Simulation summary

LaCu<sub>5</sub>Sn (space group Pnma) by r2SCAN meta-GGA => theoretical band gap E<sub>g</sub> 0.00 eV
Ba<sub>2</sub>LaIn<sub>4</sub>B<sub>4</sub>N<sub>4</sub> (space group R3m) by r2SCAN meta-GGA => ΔE<sub>f</sub> -0.97 eV atom⁻¹
GaAsO<sub>3</sub> (space group P-1) by r2SCAN+rVV10 => volume per atom 15.1 Å³/atom
CaGaGeN<sub>3</sub> (space group Cc), (010) surface plane by r2SCAN meta-GGA => valence band maximum below the vacuum level 4.97 eV
titanium pyroarsenate (TiAs<sub>2</sub>O<sub>7</sub>) (space group C2), neutral V<sub>O</sub> by HSE06 hybrid DFT => total magnetic moment change ΔM upon vacancy formation 0.00 μ_B
GaAl5O9 (space group P3c1) by r2SCAN meta-GGA => volume per atom 8.7 Å³/atom
In<sub>4</sub>Sb<sub>3</sub>P (space group Pmm2) by r2SCAN+rVV10 => magnetization M 0.00 μ_B/atom
Pd<sub>5</sub>InTe<sub>2</sub> (space group I4/mmm) by r2SCAN meta-GGA => ΔE<sub>f</sub> -0.33 eV atom⁻¹
Co<sub>3</sub>Ga<sub>3</sub>Ge (space group R-3m) by r2SCAN meta-GGA => bulk modulus K 164 GPa
calcium dioxide (CaO<sub>2</sub>) (space group Pa-3) by r2SCAN meta-GGA => crystal density 3.02 g cm⁻³, energy above the convex hull of competing phases 67 meV atom⁻¹, cohesive energy per atom 4.68 eV atom⁻¹; vs experimental value: CaO2 (I4/mmm): density 3.23 g/cm³
La<sub>5</sub>Ga<sub>2</sub>Si<sub>2</sub>O<sub>4</sub>Cl<sub>2</sub> (space group P-4m2) by r2SCAN+rVV10 => volume per atom 20.5 Å³/atom
Sn4Se3S5 (space group Cm) by HSE06 hybrid DFT => theoretical band gap E<sub>g</sub> 1.31 eV; vs experimental value: SnS1.25Se0.75 (alloy, P-3m1): optical gap 1.71 eV (300 K, piezoreflectance)
CaTa2O6 (space group Pnma), carriers: electrons by HSE06 hybrid DFT => minimum direct CB1–CB2 splitting near the CBM (HSE06, up to 5 eV) 0.10 eV
SrCaSiB2O7 (space group Cmm2) by HSEsol => ΔE<sub>f</sub> -3.01 eV atom⁻¹
(NH4)8TcO4(IO4)7 (space group P-4) by HSE06+D3 => ΔE<sub>f</sub> -0.46 eV atom⁻¹
NaSr<sub>7</sub>Cu<sub>4</sub>(AsO<sub>4</sub>)<sub>7</sub>(SO<sub>4</sub>) (space group Pm) by r2SCAN+U => ΔE<sub>f</sub> -2.07 eV atom⁻¹